Compound; Space group; Case; Functional; Remark; Result; measured
monoclinic Mg2CdCaTe4; Cm; -; PBEsol; -; electron band mass 0.18 mₑ; -
ScRh3Co3P4; Pm; -; PBEsol; -; cell volume per atom 12.4 Å^3/atom; -
tetragonal SrCaMn2O6; P4/mmm; -; PBEsol; "not the ground state; doubtful"; "density of states within about 0.2 eV of the Fermi energy 0.236 states/eV per atom; spin polarization near EF 96.18 %"; -
trigonal La5YO9; P3m1; -; r2SCAN+rVV10; doubtful: it includes the strain energy of another functional's geometry; heat of formation -3.81 eV atom⁻¹; -
trigonal AlB2P2Sb; P3m1; on the lattice of AlB2P2As; PBE; -; "average nearest-neighbour interatomic distance 2.065 Å; mean distance d_avg of the 4 nearest atoms from the Sb site 2.186 Å"; -
orthorhombic Pb4Sn2S4TeSe; Amm2; -; PBEsol; doubtful: it includes the strain energy of another functional's geometry; heat of formation -0.43 eV atom⁻¹; -
NaPb2ReO6; Fm-3m; -; PBEsol; -; cell volume per atom 13.4 Å^3/atom; -
Ge4Bi3SbTe10; Pm; -; WC; doubtful: it includes the strain energy of another functional's geometry; heat of formation -0.08 eV atom⁻¹; -
GeSb2SeTe3; R3m; -; rev-vdW-DF2; -; cell volume per atom 29.9 Å^3/atom; -
orthorhombic sodium niobate; Pna21; +3% biaxial strain in the (001) plane; PET-OMat-S+D3(BJ) (machine-learned potential); -; cell volume per atom 12.5 Å^3/atom; unstrained NaNbO3 (Pbcm): volume = 11.88 Å³/atom (diffraction)
tetragonal titanium diselenide; P42/nmc; -; PET-OMAD-S (machine-learned potential); -; cell volume per atom 20.6 Å^3/atom; TiSe2 (P-3m1): volume = 21.80 Å³/atom (diffraction)
S; P3121; +1.5% biaxial strain in the (0001) plane; PBE+D3; -; "E_strained − E_unstrained 0.489 meV per atom; mean in-plane normal stress in the tension-positive convention 0.168 GPa"; -
alumotantite (aluminum tantalate); -; +1% biaxial strain in the (001) plane; PBEsol; -; cell volume per atom 10.2 Å^3/atom; unstrained AlTaO4 (Pbcn): volume = 10.06 Å³/atom (diffraction)
BaNiF4; Cmc21; +1.5% uniaxial strain along [100]; PET-OMat-S (machine-learned potential); -; "E_strained − E_unstrained 0.933 meV per atom; σ_uniaxial (tensile > 0) 1.294 GPa"; -
tetragonal Ag6InSn; P4/mmm; -4.5% biaxial strain in the (001) plane; r2SCAN+D3(BJ); -; cell volume per atom 17.6 Å^3/atom; -
cubic Laves phase Au2Na; -; +1.5% uniaxial strain along [110], other dimensions held; PBEsol; -; "density of states within about 0.2 eV of the Fermi energy 0.231 states/eV per atom; E_strained − E_unstrained 1.900 meV per atom; σ_uniaxial (tensile > 0) 2.017 GPa"; -
tetragonal K2TaSbO6; P4/mmm; -; HSE06@PBE; -; theoretical E_gap 2.40 eV; -
Ca2AuAs; Fm-3m; +3% biaxial strain in the (110) plane; HSE06; -; theoretical E_gap 0.16 eV; -
orthorhombic SrCrB3O7; Cmme; -; PBE+U; -; net magnetic moment μ 0.25 Bohr magnetons per atom; -
Ti2Sn2MoSe10; -; 2D sheet; revPBE; -; vacuum work function 5.35 eV; -
molybdenum; -; +1.6% biaxial strain in the (001) plane; MEAM (force field); -; cell volume per atom 15.9 Å^3/atom; unstrained Mo (Im-3m): volume = 15.59 Å³/atom (diffraction)
BaCaZr2O6; Cmmm; -; PBE0; -; theoretical smallest valence-to-conduction band gap at the same k-point 5.603 eV; -
CoPd; P-6m2; -; PET-OMat-S (machine-learned potential); -; heat of formation 0.10 eV atom⁻¹; -
phenacite-type germanium nitride; -; -; PBE; -; "a 8.122 Å; c-axis lattice parameter 3.111 Å; mass per unit volume 5.118 g/cm³; average nearest-neighbour interatomic distance 1.852 Å; shortest Ge–X distance (X in the first shell) 1.850 Å; longest Ge bond length in the first coordination shell 1.863 Å"; "a = 8.038, c = 3.074 Å (β); Ge3N4 (rhombohedral, R-3): density = 5.25 g/cm³ (pycnometry)"